Ta5Al3C (P63/mcm), interstitial Fe by LDA => binding energy for single-Fe insertion -2.50 eV, volume occupied by a single inserted Fe atom 13.4 Å³, change in total cell magnetisation on addition of one iron atom 0.00 Bohr magnetons
O12Sc5Y3 (#230) by r²SCAN => G 66 GPa, E 171 GPa
O6Sn3W (#148), carriers: electrons by HSE => minimum direct CB1–CB2 splitting near the CBM (HSE06, up to 5 eV) 0.37 eV
CaO3Rh (#63) by GGA-PBEsol => Wulff-averaged surface energy 1.243 J/m², proportion of the equilibrium particle surface occupied by the dominant facet type 46 %, Wulff shape flatness 1.11, elongation of the equilibrium crystal shape 1.12, ΔEf (5 nm particle) -1.671 eV/atom
BaLiP (10-10) (#194) by RPBE => C adsorption energy (RPBE) 3.66 eV
Al14Mg3O24 (#8) by r2SCAN+rVV10, averaged at 300 K => average hole effective mass 12.38 m0
Al9Ni2Y3 (001) (#71), ISPIN = 1 by r²SCAN => surface energy γ 1.4 J/m²
CNTi6 (#5) by r²SCAN => crystallographic density Dx 4.59 g/cc, energy relative to competing phases 102 meV/atom, energy of cohesion 5.79 eV/atom, D(EF) 0.94 per eV per atom
Ba3Pd2Zn3 (#63) by r²SCAN => magnetization M 0.0 Bohr magnetons per atom
Sr3Sc2O6 (I4/mmm) by r2SCAN+rVV10 => incompressibility 116 GPa
Au2HgPd8 (51-1) (#12) by r²SCAN => WF 5.2 eV
C4Hf8N (#166), phosphorus at an interstitial site by r²SCAN => binding energy for single-P insertion 2.45 eV, volume occupied by a single inserted P atom 17.4 Å³, change in total cell magnetisation on addition of one phosphorus atom 0.00 Bohr magnetons
BiScSe3 (#62) by r2SCANh => calculated band gap 1.9 eV
Y9In3O2 (P-3m1) by r²SCAN => G 42 GPa, E 105 GPa
Cu2MoO4 (#2) by r²SCAN => crystallographic density Dx 5.50 g/cc, energy relative to competing phases 27 meV/atom, energy of cohesion 4.93 eV/atom
Cu6O8Ta (100) (#97) by r²SCAN => WF 5.1 eV
WPt (Fd-3m), (110) surface by r²SCAN => WF 4.8 eV
Hf5NiSn3 (10-10) (#193), ISPIN = 1 by r²SCAN => WF 4.3 eV
SbSiTe3 (#162) by HSE => calculated minimum direct band gap 1.30 eV, crystallographic density Dx 5.09 g/cc, energy relative to competing phases -11 meV/atom; vs experiment: SbSiTe3 (R-3): band gap = 0.6 eV (powder, optical absorption edge)
MoN16Ti7Zn8 (#1) by r2SCANh => crystallographic density Dx 5.09 g/cc, energy relative to competing phases 52 meV/atom
LiTaO2 (P63/mmc) by QSGW with the vertex => quasiparticle band gap from QSGW including vertex corrections 2.95 eV, minimum vertical gap Eg,dir at the vertex-corrected QSGW level 2.95 eV
AcAs (#225) by HSE => calculated band gap 0.4 eV
Ag4In (#62) by r²SCAN => cell volume per atom 18 Å3/atom
Ir2NiSi (211) (#140) by r²SCAN => WF 5.0 eV